rock-salt YN in Fm-3m, neutral H interstitial, 32-atom cell, N-rich by DFT-PBE -> ΔE<sub>f</sub> 0.58 eV
TiNiGe2 in Pmn21 by PET-OMat-S (machine-learned potential) -> lowest optical phonon frequency at Γ (imaginary shown as negative) 62.89 cm-1
SnMn<sub>3</sub> in P6<sub>3</sub>/mmc, #194 by DFT-PBE -> net spin moment 1.30 μ_B/atom
ordered InP<sub>0.5</sub>Sb<sub>0.5</sub> in R3m, #160, (11-20) face, d<sub>slab</sub> = 6.6 Å by DFT-PBE -> IP 4.73 eV
K2Na2SiGeAs4 in C2 by DFT-PBE -> Si–neighbour distance averaged over the 4 closest atoms 2.405 angstrom
YCrO3 in Pnma, (100) surface, 5.5 Å film by DFT-PBEsol (remark: not the ground state) -> IP 3.80 eV
MoTaN<sub>2</sub>, (10-10)-cut slab, thickness ≈ 8 Å, As substituted for the outermost N by DFT (r2SCAN) -> DOS near E<sub>F</sub> (about ±0.2 eV) 0.536 states/eV per atom
SnHfGe<sub>2</sub>O<sub>8</sub> in Cmm2, #35, neutral Hf<sub>Ge</sub> (site 2 of 2), calculated in a cell of 24 atoms by HSE06@PBE -> calculated largest gap near E<sub>F</sub> 4.234 eV, calculated E<sub>gap</sub> (HOMO-LUMO) 4.234 eV
Li<sub>3</sub>Cl<sub>2</sub>I in I4/mmm, #139, (100) face, d<sub>slab</sub> = 11.6 Å by HSEsol -> calculated E<sub>g</sub> (direct) 4.156 eV
CdPbCs<sub>2</sub>Br<sub>5</sub>Cl in Pmmm, #47 by DFT (LDA) (remark: doubtful: it includes the strain energy of another functional's geometry) -> ΔE<sub>mix</sub> vs. P4/mmm Cs<sub>2</sub>PbCdBr<sub>6</sub> and P4/mmm Cs<sub>2</sub>PbCdCl<sub>6</sub> 12.93 meV per atom
Y<sub>4</sub>Mg<sub>2</sub>Ge<sub>3</sub>Sb in Amm2, #38 by DFT-PBEsol -> ΔE<sub>f</sub> -0.84 eV atom⁻¹
PtSn<sub>2</sub>S<sub>4</sub>Se<sub>2</sub>, 2D form by DFT-PBEsol -> IP 6.27 eV
ordered Sn<sub>0.25</sub>Ge<sub>0.75</sub> in P-4m2, #115, neutral Li<sub>i</sub>, supercell of 32 atoms, under tin-rich conditions by SCAN (remark: doubtful: it includes the strain energy of another functional's geometry) -> ΔE<sub>f</sub> -0.34 eV
GaTeCl in Pnnm, #58, 2D form, 3 monolayers by r2SCAN+D3(BJ) -> energy of cleavage 0.25 J/m2
ZrTaCN in P3m1, #156 by DFT-PBEsol -> length of lattice vector a 3.062 angstrom, unit-cell edge length c 5.767 angstrom, crystal density 10.58 g/cm3, average nearest-neighbor distance ⟨d<sub>NN</sub>⟩ 2.254 angstrom, Ta–neighbour distance averaged over the 6 closest atoms 2.235 angstrom
ordered Hf<sub>0.5</sub>Zr<sub>0.5</sub>S<sub>0.5</sub>Se<sub>1.5</sub> in Pm, #6, 2D form, layer number N = 1 by HSE06@PBE -> calculated energy gap 1.37 eV
CdCaCl<sub>4</sub> in C2/m, #12, 2D form, 2 monolayers by PBE+D3(BJ) -> average nearest-neighbor distance ⟨d<sub>NN</sub>⟩ 2.678 angstrom, thickness t measured between outermost atomic centres 8.720 angstrom, mean interlayer distance 5.827 angstrom
Mo<sub>3</sub>TeSe<sub>5</sub>, 2D form by DFT-PBE -> average nearest-neighbor distance ⟨d<sub>NN</sub>⟩ 2.565 angstrom, thickness t measured between outermost atomic centres 3.559 angstrom, length of lattice vector a 5.813 angstrom, Te–neighbour distance averaged over the 3 closest atoms 2.726 angstrom, Se–neighbour distance averaged over the 3 closest atoms 2.546 angstrom
MoSi<sub>3</sub>C<sub>4</sub> in P3m1, #156, (11-20) face, d<sub>slab</sub> = 7.7 Å by r2SCAN+rVV10 -> E<sub>vac</sub> − E<sub>F</sub> 4.88 eV
orthorhombic MgSiN<sub>2</sub> by HSE06@PBE -> calculated E<sub>g</sub> (direct) 6.010 eV; vs observed: MgSiN2 (Pna21): smallest direct gap = 6.35 eV (film, optical transmittance)
ordered Ga<sub>0.75</sub>Al<sub>0.25</sub>As in I222, #23, Zn<sub>Al</sub>, +0.5% biaxial strain in the (100) plane, 1/4 doping by DFT-PBEsol -> energy of substitution 0.94 eV
ordered In<sub>0.5</sub>Al<sub>0.5</sub>N in R3m, #160, (11-20) face, d<sub>slab</sub> = 5.0 Å by DFT-PBEsol -> E<sub>vac</sub> − E<sub>CBM</sub> 4.45 eV
Ag3AsO4 in P-43n by DFT (r2SCAN) -> DOS near E<sub>F</sub> (about ±0.4 eV) 0.255 states/eV per atom
CrMoC<sub>2</sub> in P-3m1, #164 by SevenNet-0 (machine-learned potential) -> ΔE<sub>f</sub> 0.03 eV atom⁻¹
Ga<sub>3</sub>As<sub>2</sub>Sb in I-4m2, #119, (100) face, d<sub>slab</sub> = 6.2 Å by DFT-PBEsol -> surface formation energy 0.66 J/m2
Pb6S5Se in C2/m, (010) surface, 12.6 Å film by RPBE (remark: doubtful: it includes the strain energy of another functional's geometry) -> surface formation energy 0.14 J/m2
SnP<sub>3</sub> in R-3m, #166 by LAK -> DOS near E<sub>F</sub> (about ±0.4 eV) 0.199 states/eV per atom
ordered Hf<sub>0.75</sub>Zr<sub>0.25</sub>C in Pmmm, #47, neutral V<sub>C</sub> (site 1 of 3), 32-atom simulation cell, with respect to the elemental phases by DFT-PBE -> ΔE<sub>f</sub> 1.25 eV
NiW in P4/mmm, #123 by LDA (VWN) -> DOS near E<sub>F</sub> (about ±0.2 eV) 0.909 states/eV per atom
HfGeN<sub>2</sub>O in Cc, #9, (010) face, d<sub>slab</sub> = 6.2 Å by TPSS -> E<sub>vac</sub> − E<sub>CBM</sub> 2.90 eV
TiGe<sub>2</sub>O<sub>6</sub> in C2, #5, (001) face, d<sub>slab</sub> = 5.8 Å by revPBE -> IP 7.07 eV
Pt2STe in R3m, sheet, 2 layers by PBE+D3(BJ) -> average nearest-neighbor distance ⟨d<sub>NN</sub>⟩ 2.467 angstrom, thickness t measured between outermost atomic centres 10.38 angstrom, mean interlayer distance 6.433 angstrom